Simulation summary

* rhombohedral ZnGaSbTe [R3m, rhombohedral]: hybrid DFT (HSE06) V/N 29.0 A^3/atom
* monoclinic Bi3SbAs2 [Cm, monoclinic], no spin: DFT (r2SCAN) V/N 30.4 A^3/atom
* rhombohedral CaTiCl6 [R-3, rhombohedral]: r2SCAN+rVV10 V/N 24.5 A^3/atom
* rhombohedral NaMgN [R3m, rhombohedral]: r2SCAN+rVV10 V/N 15.1 A^3/atom
* ThNiSn [P63mc]: DFT (r2SCAN) V/N 23.3 A^3/atom; vs measured: ThNiSn (F-43m): volume 23.35 Å³/atom (diffraction)
* orthorhombic Mo5Ir3 [Amm2, orthorhombic]: DFT (r2SCAN) V/N 15.0 A^3/atom
* rhombohedral RuRh3Be16Al4 [R3m, rhombohedral]: DFT (r2SCAN) V/N 9.4 A^3/atom
* monoclinic Ba3TeO6 (barium orthotellurate) [P21/c, monoclinic]: DFT (r2SCAN) V/N 17.1 A^3/atom
* SnSe [P63/mmc]: r2SCAN+rVV10 V/N 27.1 A^3/atom; vs measured: SnSe (Fm-3m): volume 27.27 Å³/atom (diffraction)
* orthorhombic NaGaGeO4 [Pnma, orthorhombic]: hybrid DFT (HSE06) V/N 10.3 A^3/atom
* tetragonal Fe2VF6 [P42/mnm, tetragonal]: r2SCAN+U V/N 12.3 A^3/atom
* cubic BeGaB [F-43m, cubic]: DFT (r2SCAN) V/N 10.3 A^3/atom
* rhombohedral Sn3Se4 [R-3m, rhombohedral]: optB86b-vdW V/N 26.4 A^3/atom
* tetragonal Pd5SnSi [P4/mmm, tetragonal]: DFT (r2SCAN) V/N 15.7 A^3/atom
* LiWN2 [P63/mmc]: DFT (PBEsol) V/N 9.5 A^3/atom
* Rb3Ag2GaS4 [Pna21]: r2SCAN+rVV10 V/N 29.5 A^3/atom
* tetragonal Zn2SnAs2I2 [P-4m2, tetragonal]: r2SCAN+rVV10 V/N 29.6 A^3/atom
* TbAlB4 [Cmmm]: DFT (r2SCAN) V/N 10.2 A^3/atom
* Be2Ga4Sn2SiO14 [P31]: hybrid DFT (HSE06) V/N 9.6 A^3/atom
* Cu4HfSe4 [R3m]: r2SCANh V/N 21.0 A^3/atom
* Ta6Bi2O [P-4m2]: r2SCAN+rVV10 V/N 17.8 A^3/atom
* orthorhombic FeNi2Pt [Cmcm, orthorhombic]: DFT (r2SCAN) V/N 12.2 A^3/atom
* rhombohedral Po2Te3 [R-3m, rhombohedral]: r2SCAN+rVV10 V/N 33.6 A^3/atom
* monoclinic PtGa2O5 [C2/c, monoclinic]: hybrid DFT (HSE06) V/N 10.3 A^3/atom